Computed values

[DFT-PBEsol] NaAuO2 in Cmcm: ΔE_f = -0.78 eV atom⁻¹
[BEEF-vdW] (010)-oriented CaGaRhY surface in No. 38, 6.0 Å thin film: electron work function = 3.55 eV
[DFT (r2SCAN)] (11-20)-oriented AsGa5NP3 surface in No. 160, 7.5 Å thin film: mean nearest-neighbour (NN) spacing = 2.211 Å, film thickness measured between the outermost atomic centers = 6.602 Å, shortest interatomic contact = 1.868 Å
[DFT (LDA)] Mg2Ru2P in P4/mbm: calculated energy band gap = 0.00 eV
[BEEF-vdW] Ag2FeKO8V2 in No. 147, neutral vanadium on the silver site, periodic cell with 42 atoms (remark: not the ground state): calculated width of the largest electronic gap close to E_F = 0.909 eV, calculated E_LUMO − E_HOMO = 0.066 eV
[hybrid DFT (HSE06)] (10-11)-oriented Pt surface in No. 194, 8.6 Å thin film: calculated energy band gap = 0.00 eV [experimental value: bulk Pt (Fm-3m): band gap = 0 eV (a metal, no gap)]
[DFT (r2SCAN)] C4Hf4NZr4 in No. 12 (remark: doubtful: the average over energy may be far from the value at the Fermi level itself, and can even change the other way): density of states within about 0.4 eV of the Fermi energy = 0.343 states/eV per atom
[HISS] Ga2NTa4 in No. 55, neutral missing nitrogen atom (v_N), periodic cell with 28 atoms: density of states within about 0.4 eV of the Fermi energy = 0.337 states/eV per atom
[N12] As2GaIn in No. 21, neutral indium on the arsenic site (In_As) (site 2 of 2), periodic cell with 24 atoms (remark: doubtful): total magnetization of the cell = 0.273 Bohr magnetons, highest spin magnetic moment among all atomic sites = 0.038 Bohr magnetons
[hybrid DFT (HSE06)] (010)-oriented In2Pt3Sb surface in No. 63, 7.1 Å thin film: calculated energy band gap = 0.00 eV
[DFT-PBEsol] Ba3Al2Sn2, (100) film, about 11 Å thick, with In for the outermost Al: mean nearest-neighbour (NN) spacing = 3.086 Å, thickness excluding van der Waals radii = 9.828 Å, shortest interatomic distance between a substituted site and the remainder of the film = 2.962 Å
[optPBE-vdW] tetragonal WO3 in P4/ncc, In substituting for W, 1 in 8 (remark: doubtful: a missing or small moment may come from starting with too little spin, or none): total magnetization of the cell = 0.002 Bohr magnetons, highest spin magnetic moment among all atomic sites = 0.000 Bohr magnetons
[MGGAC] MgO7Si2Zr in No. 5, neutral interstitial hydrogen (H_i), periodic cell with 33 atoms: total magnetization of the cell = 1 Bohr magnetons, highest spin magnetic moment among all atomic sites = 0.687 Bohr magnetons
[DFT (r2SCAN)] Rh7Y in No. 225: density of states within about 0.4 eV of the Fermi energy = 0.983 states/eV per atom
[DFT (LDA)] LiPbYb in No. 187 (remark: doubtful: it includes the strain energy of another functional's geometry): ΔE_f = -0.51 eV atom⁻¹
[DFT-PBEsol] AlIn5 in No. 65 (remark: without LO-TO splitting): top zone-centre optical mode = 166 cm-1
[DFT-PBEsol] PtSbAs in P213: bulk elastic modulus = 136 GPa
[SCAN+rVV10] SSb3Sc5 in No. 162: density of states within about 0.4 eV of the Fermi energy = 0.668 states/eV per atom
[PET-OMat-S (machine-learned potential)] Zr6RhAs2 in P31m, neutral N interstitial, 27-atom cell, from the pure elements (remark: doubtful): formation energy = -1.56 eV
[DFT (LDA)] (110)-oriented AuNbRh surface in No. 107, 4.7 Å thin film: electron work function = 5.06 eV
[DFT-PBEsol] (010)-oriented Mn2O7Ta2 surface in No. 12, 8.9 Å thin film (remark: not the ground state): highest spin magnetic moment among all atomic sites = 4.149 Bohr magnetons
[DFT (r2SCAN)] (100)-oriented FrNa2P surface in No. 59, 7.4 Å thin film: mean nearest-neighbour (NN) spacing = 3.055 Å, film thickness measured between the outermost atomic centers = 6.492 Å, shortest interatomic contact = 2.768 Å
[DFT (r2SCAN)] Hf3NiC in Cmcm: volume per atom = 16.0 Å^3/atom
[MS-B86bl] AuCaSi3Sr in No. 69, neutral strontium on the calcium site (Sr_Ca), relative to the pure elements, supercell of 24 atoms (remark: doubtful: it includes the strain energy of another functional's geometry): formation energy = 0.07 eV